Simulation summary

formula & symmetry & case & theory & remark & result & measured \\
\hline
SrTiO3 (strontium titanium oxide) & P63/mmc, no. 194 & - & PBEsol0 & doubtful: differences from other cells or methods may come from unequal k-meshes, smearings or other settings & computed energy band gap 4.0 eV & SrTiO3 (cubic perovskite, Pm-3m): band gap 3.3 eV (indirect, approximate) \\
YSc2In2N5 & Imm2, no. 44 & - & MACE-MPA-0 (machine-learned potential) & - & softest optical mode frequency at q = 0 (negative if unstable) 89.17 cm-1 & - \\
Au4CuAgSn6 & P3m1, no. 156 & +1.5% uniaxial strain along [0001] & PBEsol & - & density of states within about 0.4 eV of the Fermi energy 0.346 states/eV per atom; σ_uniaxial (tensile > 0) 1.853 GPa & - \\
Co3NiC2 & Pm, no. 6 & +1.2% biaxial strain in the (001) plane & PBEsol & - & atomic volume 9 Å³/atom & - \\
Mg2NiF6 & P42/mnm, no. 136 & - & PBE+U & - & net magnetic moment μ 0.2 μ_B/atom & - \\
Ti2SSe2Te & P3m1 & - & PBE+D3(BJ) & - & E_form -1.0 eV atom⁻¹ & - \\
BaGa2As2 & P21/c, no. 14 & at 1.5 GPa & HSE03 & - & computed min. direct gap 1.738 eV & - \\
CeIr5 & P6/mmm, no. 191 & at 15 GPa & r2SCAN & - & atomic volume 16 Å³/atom & CeIr5 (P6/mmm) at ambient pressure: volume 17.43 Å³/atom (diffraction) \\
ordered Ga0.75Al0.25P0.25As0.75 & R3m, no. 160 & -1% biaxial strain in the (0001) plane & PBEsol & - & atomic volume 22 Å³/atom & - \\
CaPbSn2O6 & P4/mmm, no. 123 & - & MACE-MPA-0 (machine-learned potential) & - & K0 149 GPa & - \\
β′-AgZn & - & - & r2SCAN & - & density of states within about 0.2 eV of the Fermi energy 0.236 states/eV per atom; mean magnitude of the group velocity on the Fermi surface 15.21 10⁵ m/s; arithmetic mean of the Voigt and Reuss shear moduli 26.66 GPa; VRH-averaged elastic modulus E 73.92 GPa; single-crystal elastic constant C11 116.8 GPa; single-crystal elastic constant C12 104.5 GPa & C11 101.9 GPa (ultrasonic pulse-echo data of Matsuo 1980) \\
GaBO2S & Ima2, no. 46 & - & GW (G0W0@PBEsol) & - & computed min. direct gap 3.870 eV & - \\